Computed values

barium calcium tungstate (Ba2CaWO6) (space group No. 87) / LDA / theoretical direct gap Eg,dir 2.770 eV; vs expt.: band gap 3.6 eV (powder, diffuse reflectance)
zinc metastannate (ZnSnO3) (space group No. 155), biaxially strained by -2% in the (0001) plane / HSE06@PBE / theoretical direct gap Eg,dir 3.146 eV; vs expt.: unstrained ZnSnO3 (R-3): optical gap 3.7 eV (at an unstated temperature, by optical absorption)
Cd2Ti2P3Cl3 (space group No. 12), at 1.5 GPa / PBEsol0 / theoretical direct gap Eg,dir 1.856 eV
paraelectric lithium niobate, biaxially strained by -0.5% in the (0001) plane / HSE06@PBE / theoretical direct gap Eg,dir 4.554 eV; vs expt.: unstrained LiNbO3 (R3c): smallest direct gap 4.3 eV (single crystal, 298 K, direct transition)